Calculations on Li$_{3}$Al$_{2}$ [R$\bar{3}$m] with RPBE yield a density of states within about 0.2 eV of the Fermi energy of 0.201 states/eV per atom.

Calculations on ZrW$_{3}$Al$_{2}$C$_{2}$ [P3m1] with PET-OMat-S (machine-learned potential) yield a c$_{44}$ of 119.4 GPa, a Poisson's ratio ν$_{H}$ in the Hill approximation of 0.276, a longitudinal sound speed in the polycrystalline material of 5.391 km s⁻¹, a transverse elastic wave velocity in the polycrystal of 3.000 km s⁻¹ and a θ$_{D}$ from the mean sound velocity of 410.0 K.

Calculations on NiAs-type PtSb [P6$_{3}$/mmc] with DFT (r2SCAN) yield a cell volume per atom of 20.9 Å³/atom. As measured, it has a volume of 20.20 Å³/atom (diffraction).

With DFT (PBEsol), we obtain for Be$_{3}$ZnSe$_{4}$ [P$\bar{4}$3m] a density ρ of 4.657 g/cc, an average nearest-neighbor distance ⟨d$_{NN}$⟩ of 2.261 Å, a lattice constant a of 5.261 Å, a mean Zn–neighbor distance (4 nearest neighbors) of 2.390 Å and a mean Be–neighbor distance (4 nearest neighbors) of 2.243 Å.

With GW (G0W0@LDA), we obtain for LiF [Fm-3m] (-2% biaxial strain in the (111) plane) a theoretical electronic band gap of 14.35 eV. Measurements on unstrained LiF (Fm-3m) find a band gap of 14.0 eV.

Calculations on TiV$_{2}$CN$_{2}$ [P$\bar{6}$m2] with hybrid DFT (HSE06) yield a theoretical electronic band gap of 0.00 eV.

With MS2, we obtain for cubic BAs [F-43m] (+1.6% biaxial strain in the (111) plane) an average electron effective mass of 0.30 mₑ.

With DFT (r2SCAN), we obtain for HfTi2C3 [I4/mmm] (remark: doubtful: it includes the strain energy of another functional's geometry) a formation energy per atom of -1.02 eV atom⁻¹.